Simulation summary

HSE06@PBE gives trigonal indium yttrium aluminum nitride (In2YAlN4) (space group P3m1) a calculated min. direct gap of 1.780 eV.
GW (G0W0@PBEsol) predicts that O3-sodium cobalt oxide has a calculated min. direct gap of 1.618 eV.
HSEsol gives tetragonal lanthanum yttrium aluminum oxide (La2YAlO6) (space group P4/mmm) a calculated min. direct gap of 3.233 eV.
GW (G0W0@LDA) predicts that wurtzite AlSb (space group P63mc) (-2.4% biaxial strain in the (0001) plane) has a calculated min. direct gap of 1.659 eV. In the lab, unstrained AlSb (phase not stated) shows a smallest direct gap of 2.3 eV (0 K, at zone centre).
HSE03 predicts that trigonal Mg3GeZn2O6 (space group P3m1) (using the Mg3CdZn2O6 cell parameters) has a calculated min. direct gap of 1.950 eV.
HSE06@PBE predicts that cubic yttrium gold antimonide (Y3Au3Sb4) (space group I-43d) ((001) in-plane biaxial strain of +1.2%) has a calculated min. direct gap of 1.069 eV.
HSE06@PBE predicts that monoclinic ordered Cd0.75Zn0.25S0.5Se0.5 (space group Pm) has a calculated min. direct gap of 1.449 eV.
PBE gives orthorhombic CuIn5S4Se4 (space group Cmm2) (remark: doubtful: the gap is so narrow that the bands may be crossed or inverted) a calculated min. direct gap of 0.159 eV.
HSE03 predicts that γ-silicon nitride (space group Fd-3m) (16 GPa) has a calculated min. direct gap of 4.614 eV. Measurements on Si3N4 (cubic spinel, Fd-3m) at ambient pressure find a band gap of 4.8 eV (powder, soft X-ray absorption and emission spectroscopy).
PBE0 gives orthorhombic SrCaAsI (space group Pmm2) a calculated min. direct gap of 2.414 eV.
PBE0 gives CuAu-ordered Ga0.5Al0.5As a calculated min. direct gap of 2.599 eV.
r²SCAN gives cubic perovskite sodium magnesium fluoride a calculated min. direct gap of 7.513 eV.
LDA gives tetragonal Tl2FBr (space group P4/mmm) a calculated min. direct gap of 0.705 eV.
HSE06@PBE gives monoclinic B4N3P (space group Cm) ((001) in-plane biaxial strain of -1.5%) a calculated min. direct gap of 2.674 eV.
PBE predicts that rhombohedral Pb7S4Se3 (space group R-3m) (ε = +2.25% along [0001], all other strain components zero) has a calculated min. direct gap of 0.525 eV.
PBEsol+U predicts that CdHgZnTe3 (space group Imm2) (+1.5% biaxial strain in the (001) plane) has a calculated min. direct gap of 0.215 eV.
GW (G0W0@PBE) predicts that trigonal ordered Cd0.5Zn0.5Te (space group P3m1) has a calculated min. direct gap of 1.569 eV.
HSE06 gives zinc-blende cadmium sulphide (ε = +2% along [111], all other strain components zero) a calculated min. direct gap of 1.671 eV. Measurements on unstrained CdS (sphalerite, F-43m) find a band gap of 2.42 eV (298 K).
HSE06 gives trigonal ordered Sc0.5Al0.5N (space group P3m1) a calculated min. direct gap of 4.615 eV.
HSE06@PBE gives tetragonal ordered Hf0.5Zr0.5GeO4 (space group I-4) ((001) in-plane biaxial strain of +3%) a calculated min. direct gap of 5.461 eV.
GW (G0W0@PBE) predicts that tetragonal ordered In0.5Al0.5Sb (space group P-4m2) ((001) in-plane biaxial strain of -2.25%) has a calculated min. direct gap of 0.874 eV.
HSE06@PBE predicts that In4Al4As7Sb (space group Pm) (+1% biaxial strain in the (001) plane) has a calculated min. direct gap of 0.876 eV.
GW (G0W0@PBE) predicts that AgAlS2 (space group P3m1) (+2% uniaxial strain along [1-100]) has a calculated min. direct gap of 2.925 eV. Experiment gives unstrained AgAlS2 (I-42d) a band gap of 3.19 eV (single crystal, 300 K, thermoreflectance).
HSEsol gives rhombohedral BFO a calculated min. direct gap of 3.311 eV and a largest single-site spin moment (m_max) of 4.117 μ_B. Experiment gives it an ordered moment of 3.9 μB (for Fe, give or take 0.2, including the spin that spreads onto neighbouring oxygen, at 5 K, by inelastic neutron scattering, on a single crystal).